DFT results

| Crystal | Space group | Case | Functional | Remark | Result | lab value |
|---|---|---|---|---|---|---|
| Zr2SeTe3 | P3m1 | - | revTPSS | doubtful | mean density of states in a window of roughly ±0.2 eV centred on EF 0.313 states/eV per atom | - |
| Au1 Pt1 | R-3m, rhombohedral | - | DFT-PBE | - | mean density of states in a window of roughly ±0.2 eV centred on EF 0.601 states/eV per atom; mean Fermi speed 6.245 10⁵ m/s; Voigt–Reuss–Hill shear modulus 44.95 GPa; aggregate Young's modulus Y (VRH) 125.1 GPa; ΔE relative to P-6m2 -16.66 meV/atom; Voigt-Reuss-Hill Poisson ratio ν_VRH 0.391 | - |
| Se1 Te1 Ti1 | P6_3mc, hexagonal | with the lattice vectors of MoSeTe | PW91 | - | mean density of states in a window of roughly ±0.2 eV centred on EF 0.854 states/eV per atom | - |
| HfCrGa4 | Pmmm | - | DFT-PBE | - | mean density of states in a window of roughly ±0.2 eV centred on EF 0.402 states/eV per atom; spin polarization ratio near the Fermi energy 17.00 %; maximum site-projected spin moment 3.028 Bohr magnetons | - |
| L10 CoPt | P4/mmm, tetragonal | - | DFT-PBEsol | - | mean density of states in a window of roughly ±0.2 eV centred on EF 1.167 states/eV per atom; mean Fermi speed 3.736 10⁵ m/s; spin polarization ratio near the Fermi energy -64.63 %; maximum site-projected spin moment 1.939 Bohr magnetons | ordered moment 1.7 μB (for Co, on a powder) |
| Mo1 Nb1 S1 Se1 Te2 | P3m1, trigonal | - | DFT (LDA) | - | mean density of states in a window of roughly ±0.2 eV centred on EF 0.610 states/eV per atom | - |
| TaWCrC | P-3m1 | -1.2% uniaxial strain along [0001] | DFT (LDA) | - | mean density of states in a window of roughly ±0.2 eV centred on EF 0.784 states/eV per atom; total energy per atom referenced to zero strain 2.248 meV/atom; uniaxial normal stress (compression negative) -4.238 GPa | - |
| Au2 Hf1 O4 Pb1 | P-3m1, trigonal | with the lattice vectors of Ag2PbHfO4 | RPBE | doubtful | mean density of states in a window of roughly ±0.2 eV centred on EF 0.182 states/eV per atom | - |
| Hf1 Mo1 N2 | P-3m1, trigonal | under biaxial strain of +2% in the (11-20) plane | PW91 | - | mean density of states in a window of roughly ±0.2 eV centred on EF 0.283 states/eV per atom | - |
| C1 Ge1 Sn1 V1 | Pmm2, orthorhombic | with the lattice vectors of GeSiCSn | DFT-PBEsol | - | mean density of states in a window of roughly ±0.2 eV centred on EF 0.624 states/eV per atom; mean Fermi speed 3.900 10⁵ m/s | - |
| Cd1 Ir4 | R-3m, rhombohedral | under biaxial strain of -0.75% in the (0001) plane | DFT-r2SCAN | - | mean density of states in a window of roughly ±0.2 eV centred on EF 0.875 states/eV per atom; total energy per atom referenced to zero strain 3.426 meV/atom; average of the two in-plane principal stresses (tension taken as positive) -4.864 GPa | - |
| BaFeCO2 | P4/mmm | - | vdW-DF-C09 | - | mean density of states in a window of roughly ±0.2 eV centred on EF 0.353 states/eV per atom; spin polarization ratio near the Fermi energy -3.75 %; maximum site-projected spin moment 1.992 Bohr magnetons | - |